Computed values

MACE-MPA-0 (machine-learned potential) gives CeLi2P2 (space group P4/nmm) a c44 of 38.70 GPa, a VRH Poisson's ratio of 0.259, an isotropic aggregate VP of 4.643 km/s, a S-wave velocity of the polycrystalline material of 2.648 km/s and a Debye temperature from elastic constants of 339.9 K.
GGA-PBEsol gives Sn8STe7 (space group Pmmm) a cell volume per atom of 29.9 Å³ per atom.
EAM (force field) gives B2 TiAu (space group Pm-3m) a cell volume per atom of 18.1 Å³ per atom. When it is measured, the volume is 17.23 Å³/atom (diffraction).
HSE predicts that Cs2TiF6 (space group P-3m1) (on the lattice of Cs2HfF6) has a calculated smallest direct gap of 7.173 eV.
GGA-PBEsol gives SrZn2N2 (space group P2/m) a near-Fermi-level density of states (DOS, window half-width ≈ 0.2 eV) of 0.209 states/eV per atom.
GGA-PBEsol predicts that In2AlAs3 (space group P3m1) has a Debye temperature from elastic constants of 271.4 K.
r²SCAN gives rock-salt InN (space group Fm-3m) (on the lattice of HfN) a calculated bandgap energy of 1.26 eV. Experimentally, InN (phase not stated) has a band gap of 0.7 eV (298 K, low doping, approximate).
r²SCAN gives BaSr2Ti3O9 (space group P-3m1) (biaxial ε∥ = +1.5%, (0001) plane) a cell volume per atom of 12.5 Å³ per atom.